Computed values

lead iron tantalate (Pb2FeTaO6) (P4/mmm), +2.4% biaxial strain parallel to (001) by r2SCAN (remark: not the ground state) → density of states within about 0.2 eV of the Fermi level 0.039 states/eV per atom, spin polarisation near the Fermi level -24.08 %, largest spin moment on one atom 3.949 μB; vs experimental value: unstrained Pb2FeTaO6 (alloy, R3m): ordered moment = 3.08 μB (for Fe, 10 K, neutron powder diffraction)
InGaO3 (R3c) by PBE → mean electron mass 0.16 m_e
rock-salt NaF (Fm-3m), +1.5% biaxial strain in the (111) plane by PBEsol → calculated smallest direct gap 6.075 eV; vs experimental value: unstrained NaF (Fm-3m): band gap = 11.5 eV
Ge2BiGaTe5 (R3m) by rev-vdW-DF2 → volume 29.4 Å³/atom
β-gallium oxide (C2/m) by PBEsol → volume 10.6 Å³/atom; vs experimental value: volume = 10.44 Å³/atom (273 K, diffraction)
AgCu2In (F-43m), at 2 GPa by r2SCAN → lattice constant a 6.240 Å, density 9.560 g/cm³, mean distance to the nearest neighbour 2.702 Å, shortest distance from Cu to its first shell of neighbours 2.702 Å, longest distance from Cu to its first shell of neighbours 2.702 Å, change in volume -1.655 %
NbSiC2 (P63mc) by PBE → density of states within about 0.2 eV of the Fermi level 0.446 states/eV per atom
Cr3InN (Pm-3m) by LDA → Poisson's ratio (Hill average) 0.285, longitudinal speed of sound in a polycrystal 7.269 km/s, transverse speed of sound in a polycrystal 3.985 km/s, elastic Debye temperature 588.8 K
BeZnO2 (P3m1), (0001) in-plane biaxial strain of +1.5%, no out-of-plane cell relaxation by GW (G0W0 from PBE) → calculated band gap 4.03 eV
Ta4W4SiCN4 (C222) by r2SCAN → density of states within about 0.4 eV of the Fermi level 0.401 states/eV per atom
SiSn (P63mc), -0.5% biaxial strain in the (0001) plane by optB88-vdW (remark: without LO-TO splitting) → top optical phonon 344 cm-1
ZrGeSi2O8 (C2/m), +0.8% biaxial strain in the (001) plane by GW (G0W0 from PBE) → calculated smallest direct gap 4.927 eV
CrFeBr6, two-dimensional (2D) nanosheet, in-plane strain: -1.6%, biaxial by rSCAN (remark: not the ground state) → electron affinity 5.98 eV
Co3Cu (P4/mmm) by PET-OMat-S (machine-learned potential) → shear modulus (Hill average) 80.13 GPa, Young's modulus (Hill average) 207.8 GPa, elastic constant C11 308.6 GPa, elastic constant C12 72.80 GPa, elastic constant C13 138.9 GPa, elastic constant C33 218.6 GPa
orthorhombic CsPbBr3 (Pnma) by PBE → lattice constant a 10.11 Å, lattice constant b 4.655 Å, lattice constant c 17.18 Å, density 4.764 g/cm³, mean distance to the nearest neighbour 3.152 Å; vs experimental value: a = 5.874 Å (perovskite, on the paper's own axes), density = 4.87 g/cm³ (orthorhombic, 300 K)
MoFeCuIn (P4mm) by PET-OMat-S (machine-learned potential) → lowest optical phonon at the zone centre (negative if imaginary) 125.0 cm⁻¹